DFT results

rocksaline MgMoN2, -1.5% (10-10) biaxial strain by DFT-r2SCAN -> computed E_g 0.81 eV
MnP-type NiSi (Pnma), (001) plane strained biaxially by +4.5%, remaining dimensions unchanged by LAK -> computed E_g 0.00 eV; vs experiment: unstrained NiSi (Pnma): band gap = 0 eV (metallic, no gap)
InAl3N2P2 (P3m1) by rMS-RPBEl -> computed E_g 0.00 eV
ordered AlAs0.4Sb0.6 (R-3m), -3% (11-20) biaxial strain by DFT-HSE06 -> computed E_g 0.00 eV
Na7TaO6 (R3) by GW (G0W0@r2SCAN) -> computed E_g 4.87 eV
RbKCdTe2 (I-4m2) by DFT-HSE06 -> computed E_g 1.31 eV
ordered In0.25Al0.75P0.75Sb0.25 (Pmm2), at the lattice parameters of GaAl3P3Sb by GW (G0W0@r2SCAN) -> computed E_g 1.57 eV
InS (R3m) by BEEF-vdW -> computed E_g 0.90 eV; vs experiment: InS (Pnnm): band gap = 1.9 eV (single crystal, 300 K, optical measurements)
CsKAuP (P21/m), at 4 GPa by B3LYP -> computed E_g 1.78 eV
CuIrSnS4 (Imma) by optB88-vdW -> computed E_g 0.73 eV
CaIn2Se4 (I422) by HLE17 -> computed E_g 2.05 eV
Sc3Se2SF3 (R32) by DFT-HSE06 -> computed E_g 1.97 eV
SrAg2Se2 (I4/mmm) by PBE0 -> computed E_g 1.92 eV
HgS (R3m) by revPBE0 -> computed E_g 1.13 eV; vs experiment: HgS (red HgS, P3121): band gap = 2.1 eV
Y3PtAl3Si2 (P-62m) by DFT-HSE06 -> computed E_g 0.00 eV
YNb3Al8 (R3m) by DFT-HSE06 -> computed E_g 0.00 eV
In2Bi2Se5 (P-3m1), -3% biaxial strain in the (0001) plane by HSE06+D3(BJ) -> computed E_g 0.00 eV
Y2AgGa (Amm2) by DFT-HSE06 -> computed E_g 0.00 eV
CdB2O4 (Cccm), -1.6% [100] uniaxial strain by DFT (LDA) -> computed E_g 2.89 eV
AgCNS (C2/c), at 12 GPa by DFT-HSE06 -> computed E_g 2.56 eV; vs experiment: AgCNS (C2/c): band gap = 3.4 eV (powder, nanostructure, diffuse reflectance)
CoNiIn2 (P4/mmm) by DFT-HSE06 (remark: doubtful: the cell isn't fully relaxed) -> computed E_g 0.00 eV
spinel CdAl2O4 (Fd-3m), +1.5% shear strain between [110] and [001] by BEEF-vdW -> computed E_g 2.72 eV
ZrRh2 (P63/mmc) by DFT-HSE06 -> computed E_g 0.00 eV
SnPb3Ge4Si4 (P1) by LAK -> computed E_g 0.00 eV